Simulation summary

formula & space group & method & result & measured \\
\hline
K$_{2}$MnPt$_{2}$ & Ibam, #72 & r2SCAN meta-GGA & volume 29.5 Å³/atom & - \\
Dy$_{2}$InGe$_{2}$ & P4/mbm, #127 & r2SCAN meta-GGA & volume 22.5 Å³/atom & volume = 22.20 Å³/atom (120 K, diffraction) \\
LiCa$_{2}$CoN$_{2}$ & Pmmm, #47 & r2SCAN meta-GGA & largest atomic moment 1.37 μB; magnetisation 0.00 T; lead of parallel spins over the best other order -428 meV per magnetic atom & - \\
K2AuSb & Cmcm & HSEsol & theoretical least direct gap 1.50 eV; theoretical band gap with spin-orbit coupling 1.30 eV; density 4.98 g/cm³; energy above competing phases -40 meV/atom & - \\